We ran HSE06@PBE on Cs2 I6 In1 K1 (Fm-3m) (-1.2% biaxial strain in the (001) plane) and found that its computed direct gap Eg,dir is 2.144 eV.

When Li4SrSe2I2 (P4/mmm) (+4.5% shear strain between [001] and [100]) is calculated with GW (G0W0@PBE), the computed direct gap Eg,dir is 3.839 eV.

We ran GLLB-SC on a nanosheet of Br2 Cu1 Li1 (-1% uniaxial strain in its plane, at right angles to a shortest lattice vector) and found that its computed direct gap Eg,dir is 5.003 eV.

When Ge3Sn3N8 (P-6) (-2.4% biaxial strain in the (0001) plane) is calculated with HSE06@PBE, the computed direct gap Eg,dir is 1.960 eV.

When Al2 N5 Sc3 (R-3m) is calculated with DFT (PBE), the computed direct gap Eg,dir is 1.525 eV.

We ran r2SCAN+D3(BJ) on As1 B3 In1 N3 (Pmm2) and found that its computed direct gap Eg,dir is 0.655 eV.

When Al1 N4 Sc3 (R-3m) is calculated with HSEsol, the computed direct gap Eg,dir is 2.602 eV.

Measurements on GaP0.5As0.5 (alloy, F-43m) find a smallest direct gap of 2.04 eV (polycrystal, 1e+17 carriers per cm³, 300 K, electroreflectance). When As1 Ga2 P1 (P3m1) (on the lattice of In2PAs) is calculated with PBE0, the computed direct gap Eg,dir is 0.503 eV.

When O6 Pb1 Sr1 Ti2 (P4mm) is calculated with DFT (r2SCAN), the computed direct gap Eg,dir is 2.744 eV.

When Hf3ZrO8 (P-4m2) is calculated with HSE06@PBE, the computed direct gap Eg,dir is 6.334 eV.

Measurements on InAs (wurtzite, P63mc) find a band gap of 0.44 eV (nanostructure, 300 K, polarized photocurrent spectroscopy). We ran hybrid DFT (HSE06) on WZ indium monoarsenide and found that its computed direct gap Eg,dir is 0.498 eV.

As measured, Pb0.8Sn0.2Te (alloy, Fm-3m) has a band gap of 0.21 eV (300 K, p-type, near-surface region, from extrapolation of capacitance curve, electrolyte capacitance-voltage). We ran DFT (PBEsol) on Pb4 Sn1 Te5 (R-3m) and found that its computed direct gap Eg,dir is 0.475 eV.

When As1 Ga1 In1 P1 (P3m1) is calculated with DFT (PBEsol), the computed direct gap Eg,dir is 0.254 eV.

We ran DFT (PBE) on zircon-type scandium(III) phosphate (-1% biaxial strain in the (001) plane) and found that its computed direct gap Eg,dir is 4.820 eV.

When Al1 In1 Sb2 (P-4m2) is calculated with hybrid DFT (HSE06), the computed direct gap Eg,dir is 1.299 eV.

Measurements on unstrained TiO2 (rutile, P42/mnm) find a smallest direct gap of 3.2 eV. We ran DFT (r2SCAN) on rutile titanium(IV) oxide (P42/mnm) (+3% uniaxial strain along [001]) and found that its computed direct gap Eg,dir is 2.317 eV.

We ran DFT-LDA on 3R-molybdenum(IV) sulfide (+1.5% biaxial strain in the (0001) plane, other dimensions held) and found that its computed direct gap Eg,dir is 1.606 eV.

Experiment gives Al3 Ga1 O6 (alloy, R-3c) a band gap of 7.88 eV (film, XPS energy-loss onset). We ran PBE0@PBE on Al3 Ga1 O6 (R-3) (+3% uniaxial strain along [0001], other dimensions held) and found that its computed direct gap Eg,dir is 6.825 eV.

When C7 Si1 (P-43m) is calculated with hybrid DFT (HSE06), the computed direct gap Eg,dir is 4.012 eV.

When caesium dihydrogen phosphate (CsH2PO4) (P21/m) is calculated with AM05, the computed direct gap Eg,dir is 5.543 eV.

When Mo2 S1 Se3 (P3m1) (+2% biaxial strain in the (0001) plane, other dimensions held) is calculated with rSCAN, the computed direct gap Eg,dir is 0.973 eV.

We ran PW91 on Ge1 Hf1 O8 Si2 (Pmmm) (at 20 GPa) and found that its computed direct gap Eg,dir is 2.058 eV.

When Al2 In1 P3 (Cmc21) (-2.25% biaxial strain in the (001) plane) is calculated with HSE06@PBE, the computed direct gap Eg,dir is 2.820 eV.

When a nanosheet of Bi1 Sb1 Se1 Te2 is calculated with HSEsol, the computed direct gap Eg,dir is 1.389 eV.

In the lab, unstrained BaTiO3 (tetragonal, P4mm) shows a smallest direct gap of 3.05 eV (single crystal, 298 K, from k^2 extrapolation, optical absorption edge). When BaTiO3 (Amm2) (+4.5% uniaxial strain along [100]) is calculated with GW (G0W0@PBE), the computed direct gap Eg,dir is 3.937 eV.

When Cu2ScAlO4 (C2/m) (-0.5% uniaxial strain along [010]) is calculated with DFT (PBEsol), the computed direct gap Eg,dir is 2.054 eV.

When InGa5P6 (Cm) (+3% biaxial strain in the (001) plane, other dimensions held) is calculated with DFT (PBE), the computed direct gap Eg,dir is 0.674 eV.

As measured, GaN (wurtzite, P63mc) has a band gap of 3.39 eV (298 K). We ran HSEsol on rock-salt GaN (Fm-3m) and found that its computed direct gap Eg,dir is 3.569 eV.

Experimentally, Si (Fd-3m) has a smallest direct gap of 3.4 eV (298 K, at Γ). We ran DFT (PBE) on lonsdaleite elemental silicon and found that its computed direct gap Eg,dir is 0.997 eV.

We ran GW (G0W0@PBE) on bismuth oxyselenide (Bi2O2Se) (I4/mmm) (-2.4% uniaxial strain along [001]) and found that its computed direct gap Eg,dir is 2.013 eV.

We ran HSE06@PBE on Ag2 Na1 P1 S4 (I-42m) (-3.6% uniaxial strain along [001], other dimensions held) and found that its computed direct gap Eg,dir is 3.324 eV.

When Al1 Ga1 In1 P3 (P3m1) (+1% biaxial strain in the (0001) plane) is calculated with GW (G0W0@LDA), the computed direct gap Eg,dir is 1.764 eV.